{"formula": "Ti3TaO8", "sg": "P2/m", "xc": "PBE", "average volume per atom [Å^3/atom]": 11.1}
{"formula": "MgHg5S3Se3", "sg": "#156", "xc": "SevenNet-0 (machine-learned potential)", "remark": "without LO-TO splitting", "highest-frequency Γ mode without LO–TO splitting [1/cm]": 303}
{"formula": "PtAu", "sg": "P-6m2", "xc": "PBE", "density [g/cm^3]": 19.28, "mean NN distance [angstrom]": 2.829, "a [angstrom]": 2.829, "c [angstrom]": 4.872, "shortest interatomic distance involving Au [angstrom]": 2.829}
{"formula": "VMoN2", "sg": "#156", "case": "P3m1 configuration, 12% heteroatomic pairs", "xc": "PBEsol", "average volume per atom [Å^3/atom]": 9.1}
{"formula": "CsRbGe2Br6", "sg": "Pm", "xc": "PBE0", "calculated energy band gap [eV]": 4.69}
{"formula": "In2Ga3AsN4", "sg": "#1", "case": "uniaxially strained by +0.8% along [001]", "xc": "r²SCAN", "hole conductivity effective mass (directional harmonic mean) [m0]": 0.183}
{"formula": "Mn2SeTe", "sg": "P-6m2", "case": "-1.2% biaxial strain in the (0001) plane", "xc": "PBEsol", "remark": "doubtful", "D(E) averaged from about 0.2 eV below to about 0.2 eV above E_F [states/eV per atom]": 0.125}
{"formula": "Al3BN4", "sg": "#215", "case": "+2.4% biaxial strain parallel to (001)", "xc": "PET-OMat-S (machine-learned potential)", "total energy per atom referenced to zero strain [meV per atom]": 12.05, "mean in-plane stress σ_∥ (positive = tensile) [GPa]": 8.077}
{"formula": "Pt3S2Se4", "sg": "#12", "case": "-2.4% biaxial strain parallel to (001)", "xc": "PBE0", "calculated energy band gap [eV]": 0.63}
{"formula": "1T-hafnium diselenide", "sg": "#164", "case": "+0.5% biaxial strain parallel to (0001)", "xc": "r2SCAN+rVV10", "electron band mass [m0]": 0.51}
{"formula": "copper (Cu)", "xc": "rev-vdW-DF2", "average volume per atom [Å^3/atom]": 11.7, "experiment": "volume = 11.81 Å³/atom (diffraction)"}
{"formula": "BO2N", "case": "two-dimensional structure, uniaxial strain ε_yy = -1%, y in-plane and ⊥ shortest lattice vector", "xc": "PBEsol", "remark": "without LO-TO splitting", "highest-frequency Γ mode without LO–TO splitting [1/cm]": 1322}
{"formula": "ordered Mg0.5Zn0.5Br2", "case": "two-dimensional structure, at the lattice parameters of MgCdBr4", "xc": "HSE03", "calculated energy band gap [eV]": 4.60}
{"formula": "γ-nickel(II) orthosilicate", "case": "FM", "xc": "PBE+U", "maximum local spin moment [μ_B]": 1.772, "experiment": "Ni2SiO4 (Pnma): ordered moment = 2.03 μB (for Ni, 2 K, neutron powder diffraction)"}
{"formula": "ordered Ge1.5Si1.5N4", "sg": "#6", "case": "uniaxially strained by +0.5% along [001]", "xc": "PBEsol+D3(BJ)", "hole conductivity effective mass (directional harmonic mean) [m0]": 1.170}
{"formula": "InGa2Sb3", "sg": "#8", "case": "Cm configuration, 50% heteroatomic pairs", "xc": "PBEsol", "calculated energy band gap [eV]": 0.00}
{"formula": "CdZn2O3", "sg": "Cm", "case": "+2% uniaxial strain along [010]", "xc": "PET-OMat-S (machine-learned potential)", "average volume per atom [Å^3/atom]": 13.9}
{"formula": "Ga2AlInO6", "sg": "#146", "case": "pressure: 6 GPa", "xc": "PBE0@PBE", "calculated E_g^dir [eV]": 5.367}
{"formula": "InGaAl8Sb10", "sg": "#8", "xc": "PBEsol", "remark": "doubtful: it includes the strain energy of another functional's geometry", "E_form [eV per atom]": -0.11}
{"formula": "molybdenum dioxide (MoO2)", "sg": "#136", "case": "at the lattice parameters of PbO2", "xc": "r²SCAN", "remark": "without LO-TO splitting", "highest-frequency Γ mode without LO–TO splitting [1/cm]": 394, "experiment": "MoO2 (monoclinic, P21/c): highest zone-centre phonon = 740 cm⁻¹ (film, Raman spectroscopy)"}
{"formula": "ordered Cd0.5Mg0.5Te", "sg": "#156", "xc": "SevenNet-l3i5 (machine-learned potential)", "average volume per atom [Å^3/atom]": 35.5}
{"formula": "VNbCN", "sg": "#123", "case": "-2.4% biaxial strain parallel to (001)", "xc": "PBEsol", "D(E) averaged from about 0.2 eV below to about 0.2 eV above E_F [states/eV per atom]": 0.482, "average band velocity magnitude at E_F [10⁵ m/s]": 5.728, "total energy per atom referenced to zero strain [meV per atom]": 31.83, "mean in-plane stress σ_∥ (positive = tensile) [GPa]": -23.19}
{"formula": "Cr3Hf2ZrN6", "sg": "Amm2", "xc": "PET-OMat-S (machine-learned potential)", "E_form [eV per atom]": -1.12}
{"formula": "ZrCoP", "sg": "F-43m", "xc": "MACE-MPA-0 (machine-learned potential)", "remark": "without LO-TO splitting", "highest-frequency Γ mode without LO–TO splitting [1/cm]": 272}
{"formula": "RbH8AlN4", "sg": "P4/n", "xc": "PBEsol", "remark": "doubtful", "hole conductivity effective mass (directional harmonic mean) [m0]": 5.715}
{"formula": "Bi2FeAlO6", "sg": "#146", "xc": "r²SCAN", "remark": "not the ground state", "net magnetization [μ_B/atom]": 0.50}
{"formula": "InSbSe3", "case": "two-dimensional structure", "xc": "r²SCAN", "remark": "doubtful: it includes the strain energy of another functional's geometry", "E_form [eV per atom]": -0.44}
{"formula": "PbZnTe2", "sg": "#156", "xc": "SevenNet-l3i5 (machine-learned potential)", "E_form [eV per atom]": -0.34}
{"formula": "Hg2ZnTe3", "sg": "C2", "case": "+1% uniaxial strain along [100], other dimensions held", "xc": "PET-OMat-S+D3(BJ) (machine-learned potential)", "total energy per atom referenced to zero strain [meV per atom]": 0.543, "uniaxial stress σ (positive in tension) [GPa]": 0.600}
{"formula": "CSi2", "sg": "#164", "case": "uniaxially strained by +0.75% along [11-20]", "xc": "PBEsol", "a [angstrom]": 3.204, "c [angstrom]": 8.608, "density [g/cm^3]": 2.949, "mean NN distance [angstrom]": 1.909, "shortest bond length from C to its first coordination sphere [angstrom]": 1.893, "largest C–ligand distance in the first coordination shell [angstrom]": 1.948}
{"formula": "NbFeBi", "sg": "#216", "case": "at the lattice parameters of NbFeSb", "xc": "r2SCAN+rVV10", "net magnetization [μ_B/atom]": 0.00}
{"formula": "Cd3Al", "sg": "#123", "case": "at the lattice parameters of Ga3Al", "xc": "PET-OMAD-S (machine-learned potential)", "remark": "without LO-TO splitting", "highest-frequency Γ mode without LO–TO splitting [1/cm]": 270}